[r2SCAN] orthorhombic GaAgSe₂ [Pmn2₁]: N(E) within ~0.2 eV of EF = 0.036 states/eV per atom, energy per atom referenced to the I4̄2d structure = 89.00 meV per atom
[LDA] tetragonal Bi₃Cd₄Cs [P4/mmm] (remark: doubtful: it relaxed to a cell whose proportions differ from the given one's by over 8%): computed electronic band gap = 0.00 eV
[CHGNet 0.3.0+D3(BJ) (machine-learned potential)] monoclinic V₂SrO₆ [C2/m], (010) biaxial strain, ε = +2.4%: average volume per atom = 13.7 Å³/atom [lab value: unstrained V2SrO6 (Pnma): volume 12.49 Å³/atom (diffraction)]
[HSE06] rhombohedral CaKBr₃ [R3̄]: formation energy = -2.15 eV/atom